Simulation summary

Formula; Space group; System; expt.; Method; Remark; Result
Ru4AgPt3Al8; I4/mmm; -; -; r²SCAN; -; density of states within about 0.4 eV of the Fermi energy 0.276 states/eV per atom
C11H20N2O3; P1; under an applied pressure of 4 GPa; -; HSE06+D3(BJ); doubtful; orientationally averaged effective hole mass (harmonic average) 3.135 m0
BiOI; -; sheet; -; rSCAN; -; orientationally averaged effective hole mass (harmonic average) 0.485 m0
CaZn2Bi2; P-3m1; -; -; PBEsol; -; lowest optical phonon frequency at Γ (imaginary shown as negative) 27.63 cm⁻¹
Ti5Sb; Cmmm; -; -; mBEEF; doubtful: it includes the strain energy of another functional's geometry; formation enthalpy -0.27 eV/atom
Co2Ag; I4/mcm; -; -; EAM (force field); -; volume 14.5 Å³ per atom
CsRb2CdF5; Immm; -; -; r²SCAN; doubtful; orientationally averaged effective hole mass (harmonic average) 1.970 m0
Pb3Hg2Zn3S8; P3m1; -; -; r²SCAN; -; formation enthalpy -0.52 eV/atom
NbNiNO; P4/nmm; -; -; r²SCAN; -; volume 9.4 Å³ per atom
WCo4Al; F-43m; -; -; r²SCAN; doubtful; highest spin moment of any atom 1.526 Bohr magnetons
Sr2Rh2GeSi; P4mm; -; -; PET-OMat-S (machine-learned potential); -; lowest optical phonon frequency at Γ (imaginary shown as negative) 94.74 cm⁻¹
MoSn2S4Se2; C2/m; under biaxial strain of +2% in the (001) plane, other dimensions fixed; -; PBEsol+DMFT; -; "largest paramagnetic-state d-shell local moment at long times 1.524 Bohr magnetons; maximum instantaneous local moment of a d shell 2.241 Bohr magnetons"
ZrTa2Se4Te2; P3m1; -; -; rev-vdW-DF2; -; volume 24.3 Å³ per atom
SnZrSe2Te2; Cm; -3.6% isotropic strain within the (100) plane; -; HSE06+D3(BJ); -; computed E_gap 0.00 eV
Nb2Fe3Sn2; R3m; -; -; PBEsol; -; volume 15.3 Å³ per atom
Ru3Co3Ni; I4mm; -; -; HSEsol; doubtful: the run may have ended in a false, metastable or unconverged electronic or spin state; "density of states within about 0.2 eV of the Fermi energy 0.436 states/eV per atom; spin polarisation near the Fermi level -27.71 %; highest spin moment of any atom 2.183 Bohr magnetons"
Ti6NiPt; Pm-3; -; -; PBEsol; -; computed E_gap 0.00 eV
Sc2FeCo3; R-3m; under biaxial strain of +1.6% in the (0001) plane, other dimensions fixed; -; WC; -; "density of states within about 0.2 eV of the Fermi energy 1.108 states/eV per atom; spin polarisation near the Fermi level -24.02 %; highest spin moment of any atom 2.032 Bohr magnetons"
Ti3Cu2NiGa2Al; Amm2; -; -; r²SCAN; -; formation enthalpy -0.43 eV/atom
ZrNbMo2S8; P-6m2; -; -; r2SCAN+D3(BJ); -; "a 3.305 Å; c lattice constant 24.50 Å; crystal density 4.534 g/cm3; mean NN distance 2.461 Å"
BaMg6Ag4; P-6m2; +6.75% shear strain between [11-20] and [0001]; -; r2SCAN+D4; -; density of states within about 0.4 eV of the Fermi energy 0.503 states/eV per atom
Ag5PO4Te; P4/nmm; -; -; r²SCAN; -; formation enthalpy -0.97 eV/atom
C4H5NO3; P212121; at 2 GPa; C4H5NO3 (P212121) at ambient pressure: volume 9.41 Å³/atom (133 K, diffraction); rVV10; -; volume 8.2 Å³ per atom
ordered HgS0.25Te0.75; P-43m; -; -; LDA; -; computed E_gap 0.00 eV